Computed values

cadmium germanium phosphide chalcopyrite / SOGGA / volume 22 Å³ per atom [measured: volume 22.15 Å³/atom (diffraction)]
tetragonal La2PdCu (space group P4/mmm, #123) / HSE06 hybrid DFT / energy of formation -0.5 eV per atom
monoclinic TaNbCSe2 (space group C2/m, #12) / HISS / calculated band gap 0.0 eV
GaAlSeS (space group P3m1), -1% biaxial strain in the (0001) plane / r²SCAN+D3(BJ) / volume 23 Å³ per atom
Cu4Si (space group Cmmm) / HSE06 hybrid DFT / volume 13 Å³ per atom
RaB2H6 (space group R3m) / PET-MAD-S 1.6 (machine-learned potential) / energy of formation -0.4 eV per atom
monoclinic Ti4Co7Ni (space group P2/m, #10), at 20 GPa / DFT (PBEsol) (remark: without LO-TO splitting) / top optical phonon 462 cm⁻¹
spinel cadmium gallate (space group Fd-3m, #227) / DFT (PBEsol) / calculated band gap 1.7 eV [measured: band gap 3.5 eV (powder, diffuse reflectance)]
BeCu2Br4 (space group I-42m) / DFT-LDA (remark: without LO-TO splitting) / top optical phonon 492 cm⁻¹
monoclinic Na3LiSr2O4 (space group Cm, #8), under biaxial strain of -1% in the (100) plane / MACE-MPA-0+D3(BJ) (machine-learned potential) / energy relative to the unstrained cell 1.131 meV/atom / mean in-plane stress, positive in tension -1.267 GPa
tetragonal CsKCd2Cl4Br2 (space group I4/mmm, #139) / HSE06 hybrid DFT / calculated band gap 2.6 eV
rhombohedral MgBiO3 (space group R-3, #148), under biaxial strain of -1% in the (10-10) plane / HSE06 hybrid DFT (remark: without LO-TO splitting) / top optical phonon 638 cm⁻¹
GeSi5C5Sn (space group P3m1), at 10 GPa / r2SCAN meta-GGA / change in volume -5.178 %
ScRhPt2 (space group P4/mmm) / HSE06 hybrid DFT / lowest optical phonon at the zone centre (negative if imaginary) 121.0 cm⁻¹
Cu3Ni (space group Pm-3m) / EAM (force field) / volume 12 Å³ per atom
Sn4SiGe3 (space group Pmm2) / HSE06 hybrid DFT / volume 28 Å³ per atom
BaScCuTe3 (space group Cmcm) / DFT (PBEsol) / shear modulus (Hill average) 24.18 GPa / Young's modulus (Hill average) 61.30 GPa / Poisson's ratio (Hill average) 0.268 / longitudinal speed of sound in a polycrystal 3.506 km/s / transverse speed of sound in a polycrystal 1.975 km/s / elastic Debye temperature 215.3 K
orthorhombic PtCuAl2 (space group Cmme, #67) / HSE06 hybrid DFT / calculated band gap 0.0 eV
tetragonal PbGaAlS4 (space group P4/nbm, #125) / B3LYP (remark: without LO-TO splitting) / top optical phonon 473 cm⁻¹
tetragonal V2Si (space group I4/mcm, #140) / HSE06 hybrid DFT / volume 13 Å³ per atom
tetragonal MoIr5Al4 (space group P4/mmm, #123) / PBEsol+DMFT / largest lasting moment of a d shell in the paramagnet 0.045 μB / largest instantaneous moment of a d shell 1.776 μB / mass enhancement of the quasiparticles 1.039
orthorhombic TiPt5 (space group Cmmm, #65), in the TiRu5 lattice / DFT (PBEsol) / lowest optical phonon at the zone centre (negative if imaginary) 110.1 cm⁻¹
orthorhombic HfTaB2 (space group Amm2, #38) / r2SCAN meta-GGA / density 13.18 g/cm³ / mean distance to the nearest neighbour 2.154 Å / lattice constant a 3.158 Å / lattice constant b 3.374 Å / lattice constant c 9.015 Å / mean distance from the Ta site to its 6 nearest neighbours 2.422 Å
tetragonal TaNi2Si2 (space group I4/mmm, #139) / DFT (PBEsol) / resistivity times mean free path, ρλ (in the basal plane) 14.60 10⁻¹⁶ Ω m² / resistivity times mean free path, ρλ (along c) 11.10 10⁻¹⁶ Ω m² / Poisson's ratio (Hill average) 0.330 / longitudinal speed of sound in a polycrystal 5.938 km/s / transverse speed of sound in a polycrystal 2.994 km/s / elastic Debye temperature 429.7 K